formula	space group	theory	lattice thermal conductivity along the a axis at 300 K from the Boltzmann transport equation with r2SCAN [W/m·K]	phonon thermal conductivity along b at 300 K from r²SCAN Boltzmann transport calculations [W/m·K]	r2SCAN BTE lattice thermal conductivity along c at 300 K [W/m·K]	phonon MFP at 50% of cumulative κL at 300 K from the Boltzmann transport equation with r2SCAN [nm]	isotropic average of the lattice thermal conductivity tensor at 300 K without isotopic disorder (phonon Boltzmann equation, r2SCAN meta-GGA) [W/m·K]	four-phonon contribution to the total scattering rate of heat-carrying phonons at 300 K (BTE, r2SCAN) [%]	measured
scheelite-type sodium pertechnetate	-	DFT-r2SCAN	0.92	0.92	0.81	2.4	0.89	23.9	-
kesterite Ag2ZnSnTe4	-	DFT-r2SCAN	1.70	1.70	1.66	109.8	1.69	26.1	-
NdSiBO5	P31	DFT-r2SCAN	3.79	3.79	6.14	51.3	4.62	4.7	-
Rb3Ta(O2)4 (rubidium tetraperoxotantalate)	I-42m	DFT-r2SCAN	0.80	0.80	0.72	4.8	0.77	28.6	-
Hg3BeS4	I-42m	DFT-r2SCAN	0.65	0.65	0.51	9.1	0.60	39.0	-
Cd4GeS6	Cc	DFT-r2SCAN	1.40	1.05	1.34	79.2	1.26	27.2	-
CuAlTe2 (copper aluminum ditelluride)	I-42d	DFT-r2SCAN	9.91	9.91	9.68	149.0	10.07	16.3	thermal conductivity = 5.6 W/(m K) (300 K, less the electrons' part)
Y2OS2	P21/c	DFT-r2SCAN	3.52	4.57	3.79	35.4	3.94	4.5	-
CaZnO2	Pnma	DFT-r2SCAN	2.60	5.31	2.86	4.4	3.64	16.1	-
CrN2 (chromium dinitride)	P63/mmc	DFT-r2SCAN	165.84	165.84	203.99	141.6	191.32	0.8	-
Ca3Ga2P4	C2/c	DFT-r2SCAN	2.21	2.24	1.90	30.6	2.12	14.3	-
Zn3BeTe4	P-43m	DFT-r2SCAN	15.35	15.35	15.35	200.1	16.21	14.7	-